Computed values

## rhombohedral BaCaBiBr(10-11) slab [R-3m, rhombohedral], 4.5-Å-thick slab
HSE06 hybrid DFT results
surface energy: 0.35 J/m²

## trigonal Ga4PAs3 [P3m1, trigonal], neutral P-on-Ga antisite defect (site 6 of 8), 48-atom host supercell, chemical potentials taken from the elemental phases
r2SCAN meta-GGA results
defect formation energy: 2.82 eV

## Mg2Rh2Al [P4/mbm], (100) surface, 9.4 Å film
DFT (PBEsol) results
surface energy: 1.97 J/m²

## rhombohedral In3GaAl3P7 [R3m, rhombohedral], substitutional Sn impurity at the In site (site 1 of 3), 1 in every 9 substituted
r2SCAN+SOC results
remark: doubtful: it includes the strain energy of another functional's geometry
substitution energy: 1.64 eV

## TiCo, slab cut parallel to the (001) plane, t ≈ 8 Å, outermost Co atoms replaced with Ir
DFT (PBEsol) results
work function: 4.71 eV

## monoclinic Hf2ZrO [C2, monoclinic]
LAK results
computed band gap: 0.00 eV

## tetragonal Y4Ga2N [I4/mmm, tetragonal]
HSE06 hybrid DFT results
remark: doubtful: it includes the strain energy of another functional's geometry
energy of formation: -0.92 eV per atom

## Nb2W2S7Se [P3m1]
DFT-LDA results
density of states within about 0.4 eV of the Fermi level: 0.378 states/eV per atom

## MgPt6Sn [P4/mmm], neutral Sn vacancy, 32-atom cell
r2SCAN+SOC results
density of states within about 0.4 eV of the Fermi level: 0.711 states/eV per atom

## tetragonal Ag6GaSn [P4/mmm, tetragonal], substitutional Pb impurity at the Ag site (next to 8 Ag and 4 Ga), 1 in every 24 substituted
r2SCAN+rVV10 results
remark: doubtful: it includes the strain energy of another functional's geometry
substitution energy: 0.79 eV

## orthorhombic TiAl2(100) slab [Pmmn, orthorhombic], 6.2-Å-thick slab
DFT-LDA results
density of states within about 0.2 eV of the Fermi level: 0.855 states/eV per atom

## cubic Y2ZnAl [Fm-3m, cubic], neutral Zn-on-Al antisite defect, 32-atom supercell
SG4 results
density of states within about 0.4 eV of the Fermi level: 0.689 states/eV per atom

## alpha-Li2O, substitutional Be impurity at the Li site, 1 in every 32 substituted
r2SCAN meta-GGA results
remark: doubtful
substitution energy: 3.19 eV

## scheelite-type YVO4 [I41/a], Sb substituting for Y, 1 in 4
HSE06 hybrid DFT results
computed widest gap near the Fermi level: 3.266 eV
computed gap between filled and empty levels: 3.266 eV
lab value: undoped YVO4 (I41/amd): band gap = 3.8 eV

## SrPt2GaAl [I-4m2]
MACE-MPA-0 (machine-learned potential) results
elastic constant C44: 35.30 GPa
Poisson's ratio (Hill average): 0.354
longitudinal speed of sound in a polycrystal: 3.521 km/s
transverse speed of sound in a polycrystal: 1.675 km/s
elastic Debye temperature: 205.4 K

## rhombohedral InGa2B2P5 [R3m, rhombohedral], substitutional As impurity at the P site (site 5 of 5), 1 in every 15 substituted
HISS results
computed widest gap near the Fermi level: 0.806 eV
computed gap between filled and empty levels: 0.806 eV

## monoclinic HfZr3S6Se2 [P2/m, monoclinic], substitutional vanadium impurity at the Zr site (site 3 of 3), 1 in every 6 substituted
HSE06+D3(BJ) results
remark: doubtful: it includes the strain energy of another functional's geometry
substitution energy: 2.77 eV

## TiMnSb [Pnma], (010) surface, 3.8 Å film
r2SCAN meta-GGA results
remark: doubtful
work function: 4.13 eV

## monoclinic SnB2O3F2 [Cm, monoclinic]
HSE06 hybrid DFT results
computed band gap: 5.82 eV
lab value: SnB2O3F2 (P31m): band gap = 5.1 eV (powder, UV-vis reflectance)

## rhombohedral Ru2Pt3(10-11) slab [R-3m, rhombohedral], 9.4-Å-thick slab
r2SCAN+SOC results
work function: 5.08 eV

## Co2Pt3 [I4/mmm], (110) surface, 7.6 Å film
DFT (PBEsol) results
computed band gap: 0.00 eV

## Hf2Mn3Ge [P63/mmc], (10-10) surface, 8.5 Å film
HISS results
remark: doubtful: the result may owe much to the strain of another method's geometry
work function: 3.86 eV

## Sc5CuSe2S6 [R3m]
mBEEF results
remark: doubtful: it includes the strain energy of another functional's geometry
energy of mixing from Sc5CuS8 and Sc5CuSe8 in the F-43m structure: 5.355 meV/atom

## tetragonal MnRuIn2Sn2 [P4212, tetragonal]
PBEsol+DMFT results
largest lasting moment of a d shell in the paramagnet: 2.951 μB
largest instantaneous moment of a d shell: 3.221 μB